Computed values

PBE predicts that KNa2SbBr6 in P4/m (remark: without LO-TO splitting) has a highest-frequency Γ mode without LO–TO splitting of 256 cm^-1.
MACE-MPA-0 (machine-learned potential) predicts that Be3CoO4 in #38 (remark: not the ground state; without LO-TO splitting) has a highest-frequency Γ mode without LO–TO splitting of 845 cm^-1.
r²SCAN gives AgTa in #65 (remark: without LO-TO splitting) a highest-frequency Γ mode without LO–TO splitting of 163 cm^-1.
In the lab, Si0.5Ge0.5 (diamond-type random alloy, Fd-3m) shows a highest zone-centre phonon of 490 cm⁻¹ (film, 300 K, Raman scattering). PBEsol predicts that SiGe in P3m1 (at 2 GPa) (remark: without LO-TO splitting) has a highest-frequency Γ mode without LO–TO splitting of 488 cm^-1.